Calculated properties

With GFN1-xTB (tight binding), we obtain for MoWSe₄ in P-3m1 (ε_biax = +1.5% in the (0001) plane) (remark: doubtful: it relaxed to a cell whose proportions differ from the given one's by over 8%) a volume of 19.8 Å³ per atom. With CHGNet 0.3.0 (machine-learned potential), we obtain for ZnMg in P6₃/mmc (ε_biax = +2% in the (0001) plane) a volume of 18.5 Å³ per atom. With MACE-MPA-0 (machine-learned potential), we obtain for VHfO₄ in P2₁/c (uniaxially strained by -1.6% along [010]) a volume of 11.5 Å³ per atom. Calculations on titanium nitride (ε_biax = -1% in the (001) plane) with DFT (PBE) yield a volume of 9.4 Å³ per atom. As measured, unstrained TiN (Fm-3m) has a volume of 9.51 Å³/atom (diffraction). With DFT-LDA, we obtain for GeBi₂Sb₂Te₇ in P-3m1 (uniaxially strained by -1.5% along [11-20]) a volume of 30.8 Å³ per atom. With PBE+D4, we obtain for In₂SiO₅ in Pnma a volume of 13.7 Å³ per atom. Calculations on Ga₈P₇As in R3 (ε_biax = -1% in the (0001) plane) with GFN1-xTB (tight binding) yield a volume of 20.8 Å³ per atom. Calculations on TlSbO3 in R-3 with DFT (PBEsol) yield a volume of 14.3 Å³ per atom. In the lab, TlSbO3 (P6322) shows a volume of 17.40 Å³/atom (diffraction).